Calculated properties

Calculations on Al3Pt2 [P-3m1, #164] with rev-vdW-DF2 (remark: doubtful: it includes the strain energy of another functional's geometry) yield a formation energy of -0.99 eV/atom. When it is measured, the formation enthalpy is -475 kJ/mol (quoted from the de Boer and Pretorius compilations).